FePtNi in #156, +3% equibiaxial strain in (0001)
functional: LDA
net moment: 1.25 μB/atom

Sc3GaN4 in P4/mmm, on the lattice of Sc3InN4
functional: r2SCAN
bulk modulus: 159 GPa

ReO3-type tungsten trioxide
functional: vdW-DF-C09
remark: doubtful
hole mass (harmonic mean over directions): 1.614 m_e

W2Mo2S7Se in #156
functional: GFN1-xTB (tight binding)
remark: doubtful: it relaxed to a cell whose proportions differ from the given one's by over 8%
lowest optical phonon at the zone centre (negative if imaginary): 13.97 cm⁻¹

Pt2NiAg2Cu7 in #47, 16 GPa
functional: EAM (force field)
volume: 11.7 Å³/atom

CuGaAsCl in #9, +0.75% axial strain in the [010] direction
functional: PBE
energy relative to the unstrained cell: 0.234 meV/atom
uniaxial stress, positive in tension: 0.440 GPa

CoNi3Si8 in Cmmm, -2% uniaxial strain along [001]
functional: GFN1-xTB (tight binding)
volume: 14.6 Å³/atom

Mg3Cu2P2S in P4/mmm
functional: PBEsol
volume: 15.8 Å³/atom

La3NaAu2O6 in #12
functional: PBEsol
density: 6.720 g/cm³
mean distance to the nearest neighbour: 2.123 Å
lattice constant a: 6.564 Å
lattice constant b: 11.36 Å
lattice constant c: 6.556 Å
β of the conventional cell: 110.0 °

Ti2NF2Cl in Pmmm, -2% uniaxial strain along [010]
functional: PBE
density of states within about 0.2 eV of the Fermi level: 0.441 states/eV per atom

Al3GaBi4 in #215, +1% biaxial strain in (001), no Poisson relaxation
functional: HSEsol
computed band gap: 0.17 eV

wurtzite gallium antimonide, 2 GPa
functional: r2SCAN
computed band gap: 0.49 eV
expt.: GaSb (P63mc): band gap 0.84 eV (nanostructure, monochromated valence EELS onset)